Computed values

We ran PET-OMAD-S (machine-learned potential) on YGaS3 (R3c) (at 0.5 GPa) and found that its second-order elastic constant C44 is 23.65 GPa, its polycrystalline Poisson's ratio ν (Hill average) is 0.342, its isotropic aggregate VP is 5.274 km s⁻¹, its vt (polycrystal) is 2.582 km s⁻¹ and its elastic Debye temperature θD is 300.4 K.
We ran MACE-MPA-0 (machine-learned potential) on AlBi₃In₂ (P3m1) (fixed In₂AlSb₃ cell) and found that its second-order elastic constant C44 is 6.70 GPa, its polycrystalline Poisson's ratio ν (Hill average) is 0.433, its isotropic aggregate VP is 3.121 km s⁻¹, its vt (polycrystal) is 1.072 km s⁻¹ and its elastic Debye temperature θD is 112.1 K.
When Ga3P2Sb (P3m1) is calculated with MACE-MPA-0 (machine-learned potential), the second-order elastic constant C44 is 31.03 GPa, the polycrystalline Poisson's ratio ν (Hill average) is 0.287, the calculated Vickers hardness (empirical relation) is 4.848 GPa, the isotropic aggregate VP is 4.834 km s⁻¹, the vt (polycrystal) is 2.641 km s⁻¹ and the elastic Debye temperature θD is 305.6 K.
When GaLuO₃ (R3̄) is calculated with DFT (PBEsol), the second-order elastic constant C44 is 71.10 GPa, the polycrystalline Poisson's ratio ν (Hill average) is 0.338, the isotropic aggregate VP is 5.677 km s⁻¹, the vt (polycrystal) is 2.806 km s⁻¹ and the elastic Debye temperature θD is 415.7 K.
When N₅Sc₃Y₂ (I4/mmm) is calculated with MACE-MPA-0 (machine-learned potential), the second-order elastic constant C44 is 149.4 GPa.
When ordered In₀.₄Ga₀.₆N (R3m) is calculated with GFN1-xTB (tight binding), the second-order elastic constant C44 is 36.76 GPa, the polycrystalline Poisson's ratio ν (Hill average) is 0.301, the calculated Vickers hardness (empirical relation) is 6.222 GPa, the isotropic aggregate VP is 4.975 km s⁻¹, the vt (polycrystal) is 2.656 km s⁻¹ and the elastic Debye temperature θD is 362.5 K.
We ran PET-OMat-S (machine-learned potential) on C₂GaTi₄Zn (P6̄m2) and found that its second-order elastic constant C44 is 65.75 GPa.
When W3Mo4 (R3m) is calculated with EAM (force field), the second-order elastic constant C44 is 142.0 GPa, the polycrystalline Poisson's ratio ν (Hill average) is 0.298, the isotropic aggregate VP is 5.836 km s⁻¹, the vt (polycrystal) is 3.132 km s⁻¹ and the elastic Debye temperature θD is 414.7 K.
We ran EAM (force field) on CoCu₂Ni (P3m1) and found that its second-order elastic constant C44 is 44.47 GPa, its polycrystalline Poisson's ratio ν (Hill average) is 0.314, its isotropic aggregate VP is 5.009 km s⁻¹, its vt (polycrystal) is 2.609 km s⁻¹ and its elastic Debye temperature θD is 384.9 K.
When InNi2BiSb2 (R3m) is calculated with PET-OMat-S (machine-learned potential), the second-order elastic constant C44 is 23.83 GPa.
When Pd₃PtSi₄ (R3) is calculated with MACE-MPA-0 (machine-learned potential), the second-order elastic constant C44 is 16.49 GPa, the polycrystalline Poisson's ratio ν (Hill average) is 0.443, the isotropic aggregate VP is 3.939 km s⁻¹, the vt (polycrystal) is 1.256 km s⁻¹ and the elastic Debye temperature θD is 175.2 K.
We ran SevenNet-0 (machine-learned potential) on CoRh (P3̄m1) and found that its second-order elastic constant C44 is 49.35 GPa, its polycrystalline Poisson's ratio ν (Hill average) is 0.362, its isotropic aggregate VP is 5.362 km s⁻¹, its vt (polycrystal) is 2.496 km s⁻¹ and its elastic Debye temperature θD is 358.3 K.
We ran MACE-MPA-0 (machine-learned potential) on CdZnGe2O6 (R3) and found that its second-order elastic constant C44 is 18.54 GPa, its polycrystalline Poisson's ratio ν (Hill average) is 0.307, its isotropic aggregate VP is 4.962 km s⁻¹, its vt (polycrystal) is 2.618 km s⁻¹ and its elastic Debye temperature θD is 390.2 K.
We ran PET-OMat-S (machine-learned potential) on PbSi₁₄Sn (P4̄2m) and found that its second-order elastic constant C44 is 58.07 GPa, its polycrystalline Poisson's ratio ν (Hill average) is 0.242, its isotropic aggregate VP is 6.440 km s⁻¹, its vt (polycrystal) is 3.757 km s⁻¹ and its elastic Debye temperature θD is 441.0 K.
We ran DFT (PBE) on AsGa₄P₂Sb (R3m) (fixed In₄P₂AsSb cell) and found that its second-order elastic constant C44 is 24.58 GPa, its polycrystalline Poisson's ratio ν (Hill average) is 0.000, its isotropic aggregate VP is 3.576 km s⁻¹, its vt (polycrystal) is 2.529 km s⁻¹ and its elastic Debye temperature θD is 263.8 K.
When BrNPt₂ (P4̄m2) is calculated with MACE-MPA-0 (machine-learned potential) (remark: doubtful: it relaxed to a cell whose proportions differ from the given one's by over 8%), the second-order elastic constant C44 is 9.79 GPa and the polycrystalline Poisson's ratio ν (Hill average) is 0.409.
We ran r2SCAN+D3(BJ) on In₃La (Pm3̄m) and found that its second-order elastic constant C44 is 34.71 GPa, its polycrystalline Poisson's ratio ν (Hill average) is 0.263, its isotropic aggregate VP is 3.675 km s⁻¹, its vt (polycrystal) is 2.085 km s⁻¹ and its elastic Debye temperature θD is 231.4 K. Experiment gives it a Debye temperature of 170 K (AuCu3 type, calorimetric, fit to heat capacity over 7-300 K).
When ordered Si₁.₅Ge₀.₅C (P3m1) is calculated with PET-MAD-S 1.6 (machine-learned potential), the second-order elastic constant C44 is 79.24 GPa, the polycrystalline Poisson's ratio ν (Hill average) is 0.270, the calculated Vickers hardness (empirical relation) is 12.16 GPa, the isotropic aggregate VP is 8.181 km s⁻¹, the vt (polycrystal) is 4.595 km s⁻¹ and the elastic Debye temperature θD is 645.4 K.
When Al₃Tl₃Zr₂ (P4̄m2) is calculated with PET-OMAD-S (machine-learned potential), the second-order elastic constant C44 is 33.87 GPa.
We ran DFT (PBEsol) on tetragonal rutile O₂Sn (initial structure: rutile) and found that its second-order elastic constant C44 is 90.10 GPa. Experimentally, it has a C44 of 103 GPa (single crystal, ultrasonic pulse superposition).
When alpha-Ti (P63/mmc) is calculated with CHGNet 0.3.0 (machine-learned potential), the second-order elastic constant C44 is 8.23 GPa, the polycrystalline Poisson's ratio ν (Hill average) is 0.446, the isotropic aggregate VP is 4.542 km s⁻¹, the vt (polycrystal) is 1.419 km s⁻¹ and the elastic Debye temperature θD is 185.5 K. Measurements on it find a C44 of 46.5 GPa (single crystal), a Poisson's ratio of 0.322 (300 K), a longitudinal speed of sound of 6100 m/s, or 6.1 km/s (298 K), a transverse speed of sound of 3125 m/s (298 K) and a Debye temperature of 415 K (α, A3).
When ordered GaP₀.₅As₀.₅ (R3m) is calculated with GFN1-xTB (tight binding), the second-order elastic constant C44 is 29.91 GPa, the polycrystalline Poisson's ratio ν (Hill average) is 0.272, the calculated Vickers hardness (empirical relation) is 5.081 GPa, the isotropic aggregate VP is 4.944 km s⁻¹, the vt (polycrystal) is 2.769 km s⁻¹ and the elastic Debye temperature θD is 321.7 K.
When rock-salt InAs (Fm-3m) is calculated with DFT (r2SCAN), the second-order elastic constant C44 is 21.72 GPa, the polycrystalline Poisson's ratio ν (Hill average) is 0.305, the isotropic aggregate VP is 4.115 km s⁻¹, the vt (polycrystal) is 2.180 km s⁻¹ and the elastic Debye temperature θD is 255.2 K. In experiments on InAs (F-43m), the Poisson's ratio is 0.28 (polycrystal), the longitudinal speed of sound is 4.2 km/s and the transverse speed of sound is 2.35 km/s. In experiments on InAs (cubic, F-43m), the Debye temperature is 248 K (300 K).
When CoCuAl2 (R3m) is calculated with EAM (force field) (remark: doubtful: it relaxed to a cell whose proportions differ from the given one's by over 8%), the second-order elastic constant C44 is 34.29 GPa, the polycrystalline Poisson's ratio ν (Hill average) is 0.325, the isotropic aggregate VP is 5.069 km s⁻¹, the vt (polycrystal) is 2.579 km s⁻¹ and the elastic Debye temperature θD is 357.0 K.
We ran DFT (PBEsol) on Pt and found that its second-order elastic constant C44 is 79.02 GPa, its polycrystalline Poisson's ratio ν (Hill average) is 0.393, its isotropic aggregate VP is 4.161 km s⁻¹, its vt (polycrystal) is 1.747 km s⁻¹ and its elastic Debye temperature θD is 238.3 K. Measurements on it find a C44 of 76.5 GPa (single crystal, 300 K), a Poisson's ratio of 0.377 (293 K), a longitudinal speed of sound of 3.96 km/s (298 K), a transverse speed of sound of 1730 m/s (293 K) and a Debye temperature of 240 K (fcc).
When AlN (fixed GaN cell) is calculated with PET-MAD-S 1.6 (machine-learned potential), the second-order elastic constant C44 is 108.0 GPa, the polycrystalline Poisson's ratio ν (Hill average) is 0.172, the isotropic aggregate VP is 10.08 km s⁻¹, the vt (polycrystal) is 6.345 km s⁻¹ and the elastic Debye temperature θD is 924.8 K. Experiment gives unstrained AlN (P63mc) a C44 of 124.6 GPa (single crystal, ultrasonic pulse-echo), a Poisson's ratio of 0.26 and a longitudinal speed of sound of 11.27 km/s. Experiment gives unstrained AlN (wurtzite, P63mc) a transverse speed of sound of 6333 m/s and a Debye temperature of 950 K (0 K, calorimetric).
We ran DFT (PBEsol) on rock-salt HgTe (Fm-3m) and found that its second-order elastic constant C44 is 15.97 GPa, its polycrystalline Poisson's ratio ν (Hill average) is 0.343, its isotropic aggregate VP is 2.975 km s⁻¹, its vt (polycrystal) is 1.456 km s⁻¹ and its elastic Debye temperature θD is 162.3 K. As measured, HgTe (F-43m) has a Poisson's ratio of 0.35 (290 K, Hill average from single-crystal stiffnesses), a longitudinal speed of sound of 2.76 km/s (298 K) and a Debye temperature of 141.5 K.
When CsF₆HfTl (P3m1) is calculated with PET-MAD-S 1.6 (machine-learned potential), the second-order elastic constant C44 is 12.64 GPa.
We ran SevenNet-0 (machine-learned potential) on CoGe₆Ni₂ (I4/mmm) and found that its second-order elastic constant C44 is 18.80 GPa.
When CoFeNi (P3m1) is calculated with MACE-MPA-0 (machine-learned potential), the second-order elastic constant C44 is 60.49 GPa, the polycrystalline Poisson's ratio ν (Hill average) is 0.322, the isotropic aggregate VP is 5.429 km s⁻¹, the vt (polycrystal) is 2.781 km s⁻¹ and the elastic Debye temperature θD is 413.1 K. In the lab, CoFeNi (alloy, Fm-3m) shows a Poisson's ratio of 0.34 (isotropic average from single-crystal sound velocities).
We ran DFT (PBEsol) on AgGaO₂ (R3̄m) (fixed AgInO₂ cell) and found that its second-order elastic constant C44 is 27.82 GPa and its polycrystalline Poisson's ratio ν (Hill average) is 0.341.
When N₈Si₃Ti₃ (R3) is calculated with PET-OMat-S (machine-learned potential), the second-order elastic constant C44 is 58.91 GPa, the polycrystalline Poisson's ratio ν (Hill average) is 0.370, the isotropic aggregate VP is 8.710 km s⁻¹, the vt (polycrystal) is 3.959 km s⁻¹ and the elastic Debye temperature θD is 592.0 K.